Calculated properties

When iron cobalt boride (Fe$_{2}$CoB$_{2}$) (P4/mbm, #127) is calculated with G0W0@PBEsol, the PBEsol+G0W0 quasiparticle lifetime of electrons 2 eV above the Fermi level is 2.6 fs, the electron IMFP at 2 eV from PBEsol-based G0W0 is 1.1 nm, the electron IMFP at 5 eV from PBEsol-based G0W0 is 0.7 nm, the PBEsol+G0W0 quasiparticle lifetime of holes 2 eV below the Fermi level is 2.7 fs, the hole inelastic mean free path at 2 eV (G0W0 on top of PBEsol) is 0.5 nm and the ratio of majority-spin to minority-spin electron inelastic mean free paths at 2 eV (G0W0 on PBEsol) is 5.7.

When Se$_{2}$Te (C2, #5) is calculated with r2SCAN+rVV10, the bulk modulus is 22 GPa.

When Ta2V3Si (P63/mmc) is calculated with r2SCAN, the average volume per atom is 14.6 Å^3/atom.

We ran r2SCAN+rVV10 on thallium tin telluride (TlSn$_{2}$Te$_{3}$) (Immm, #71) and found that its rigidity modulus is 16 GPa and its modulus of elasticity in tension is 42 GPa.

We ran r2SCAN on Ba6PdAu2 (Pnnm) and found that its net spin moment is 0.00 μB per atom.

When Ag2MgSiSe4 (I-42m) is calculated with r2SCAN+rVV10, harmonic, the min. cell-doubling phonon freq. (r2SCAN, imaginary as negative) is 18 cm^-1, the r2SCAN wavenumber of the highest optical mode at Γ excluding the non-analytical term is 415 cm^-1, the lowest zone-center optical phonon frequency from r2SCAN (imaginary modes shown as negative) is 35 cm^-1, the mean vibrational frequency from the r²SCAN functional is 166 cm^-1, the DFT-r2SCAN zero point energy is 30.9 meV per atom and the upper edge divided by lower edge of the lowest-frequency gap in the r2SCAN phonon spectrum (set to 1 without a gap) is 1.1.

We ran r2SCAN on an antiperovskite BPbSc$_{3}$(100) slab and found that its γ$_{surf}$ is 1.39 J/m².

When Ni4As3Se5 (R3) is calculated with r2SCAN+rVV10, the net spin moment is 0.06 μB per atom.

When ordered Ge$_{0.25}$Si$_{0.75}$Te (R3m, #160) (temperature: 300) is calculated with HSE06, the highest principal lattice thermal conductivity at 300 K from the Peierls–Boltzmann equation with the HSE06 hybrid functional is 4.77 W/mK, the isotopically pure mean κ$_{L}$ at 300 K (HSE06, BTE) is 4.28 W/mK, the four-phonon scattering fraction for heat-carrying phonons at 300 K (BTE, HSE06) is 10.9 %, the Λ$_{50}$ at 300 K (phonon BTE, HSE06) is 22.1 nm, the BTE-calculated a-axis lattice thermal conductivity κ$_{L}$ at T = 300 K at the HSE06 level is 4.77 W/mK and the lattice thermal conductivity κ$_{b}$ at 300 K from HSE06 BTE calculations is 4.77 W/mK.

We ran r2SCAN on the (211) surface plane of Ba-Zn-In compound Ba$_{2}$Zn$_{3}$In$_{5}$ (Ibam, #72) and found that its γ$_{surf}$ is 0.72 J/m².

When Na2HfWO6 (R-3) is calculated with HSE06, the theoretical band gap is 3.89 eV.

We ran r2SCAN on the (11-22) surface of Y5Pb3 (P63/mcm) and found that its vacuum work function is 3.37 eV.

We ran r2SCAN+rVV10 on AsCa$_{2}$I (R$\bar{3}$m, #166) and found that its calculated density is 3.85 g cm⁻³, its energy above the convex hull of competing phases is -42 meV per atom and its cohesive energy is 3.89 eV atom⁻¹.

When a rock-salt tin(II) selenide(100) slab (Fm$\bar{3}$m, #225) is calculated with r2SCAN+rVV10, the E$_{vac}$ − E$_{VBM}$ is 4.02 eV. When SnSe (orthorhombic (GeS-type, Pnma)) is measured, the ionisation energy is 4.92 eV ((100) face, XPS secondary cut-off).

When TiTaN (P3m1) is calculated with r2SCAN, the hyperbolic bandwidth is 0.00 eV, the C* (CIE L*C*h) is 3, the L* value is 77, the a* (+ red, − green) is -2, the b* color value (+ yellow, − blue) is 3 and the lowest principal plasma energy is 3.13 eV.

We ran r2SCAN+rVV10 on the (112) surface of KBaAg2Te4 (I4mm) and found that its γ$_{surf}$ is 0.50 J/m².